First-principles data

| compound | space group | system | functional | remark | highest zone-center phonon [cm⁻¹] | observed |
|---|---|---|---|---|---|---|
| MgSiNSb | P3m1 | +2% uniaxial strain along [0001], other dimensions held | revPBE | without LO-TO splitting | 810 | - |
| monoclinic ordered Ta₀.₂Nb₀.₈C | C2/m, monoclinic | - | PET-OMat-S (machine-learned potential) | without LO-TO splitting | 626 | - |
| HfNbN2 | P3m1 | - | MACE-MPA-0 (machine-learned potential) | doubtful: it relaxed to a cell whose proportions differ from the given one's by over 8%; without LO-TO splitting | 469 | - |
| fluorite-type lutetium dihydride | Fm3̄m, cubic | (110) plane strained biaxially by +1.5%, remaining dimensions unchanged | r2SCAN | without LO-TO splitting | 1190 | unstrained LuH2 (Fm-3m): highest zone-centre phonon = 1200 cm⁻¹ (powder, Raman spectroscopy) |
| CsCl-type ScAl | - | -1.2% (001) biaxial strain | PBEsol | doubtful: differences from other cells or methods may come from unequal k-meshes, smearings or other settings; without LO-TO splitting | 294 | - |
| rhombohedral Al₂CS | R3m, rhombohedral | - | LDA | without LO-TO splitting | 750 | - |
| rock-salt lanthanum arsenide | Fm3̄m, cubic | uniaxial strain ε = -0.5% along [111] | PBEsol | without LO-TO splitting | 131 | - |
| Li2HgI4 | I-4 | - | PET-OMat-S+D3(BJ) (machine-learned potential) | without LO-TO splitting | 325 | - |
| trigonal indium iron gallium oxide InFe₂GaO₆ | P3̄m1, trigonal | - | MACE-MPA-0 (machine-learned potential) | without LO-TO splitting | 524 | - |
| SnSiO4 | Cmmm | - | PBE | without LO-TO splitting | 801 | - |
| L12 YIn₃ | - | - | r2SCAN | without LO-TO splitting | 164 | - |
| Ti3Nb2WN6 | Cmmm | - | PET-OMat-S (machine-learned potential) | without LO-TO splitting | 622 | - |